Simulation summary

Formula	Space group	System	Functional	Remark	Result	experimental value
Br2 Fe1	P3̄m1, trigonal	-	vdW-DF3-opt2	-	spin magnetic moment of Fe 3.44 μ_B	ordered moment 3.9 μB (for Fe)
antiperovskite Fe₄N	-	-	vdW-DF-cx	-	spin magnetic moment of Fe 2.96 μ_B	ordered moment 2.01 μB (E2_1 cubic, for Fe, 3c site)
FeSO4	Pnma	-	HSE06+D3	D3 may have made this false	spin magnetic moment of Fe 3.44 μ_B	FeSO4 (orthorhombic, Cmcm): ordered moment 4.1 μB (for Fe, 4.2 K)
CdFe₂O₄ spinel ferrite	-	-	DFT-HSE06	-	spin magnetic moment of Fe 4.06 μ_B	-
β-NaFeO₂	-	-	r2SCAN+U	-	spin magnetic moment of Fe 3.70 μ_B	ordered moment 4.2 μB (β, for Fe, 290 K)
Fe2 Lu1 O4	R3̄m, rhombohedral	-	AM05	-	spin magnetic moment of Fe 3.29 μ_B	-
spinel FeCr2S4	Fd-3m	-	DFT (LDA)	-	spin magnetic moment of Fe 2.18 μ_B; spin magnetic moment of Cr 2.14 μ_B	ordered moment 4.2 μB (for Fe, at 4.2 K, by neutron diffraction, on a powder), ordered moment 2.9 μB (for Cr, at 4.2 K, by neutron diffraction, on a powder)
Fe2Mo3O8	P63mc	-	BEEF-vdW	-	spin magnetic moment of Fe 3.41 μ_B; spin magnetic moment of Mo 0.08 μ_B	ordered moment 4.6 μB (for Fe, 4.2 K, neutron powder diffraction)
Al1 Fe3	Fm3̄m, cubic	-	AM05	-	spin magnetic moment of Fe 2.35 μ_B	ordered moment 1.46 μB (D03, for Fe, 298 K, A site, neutron diffraction)
spinel FeCr₂O₄	-	-	DFT-PBE	-	spin magnetic moment of Fe 3.10 μ_B; spin magnetic moment of Cr 2.34 μ_B	-
orthorhombic FeSe₂	-	-	DFT-HSE06	-	spin magnetic moment of Fe 0.00 μ_B	-
spinel ZnFe₂O₄	-	using the r2SCAN+U-optimized structure	r2SCAN with its own U and V	-	spin magnetic moment of Fe 4.06 μ_B	ordered moment 4 μB (spinel, for Fe, extrapolated to 0 K)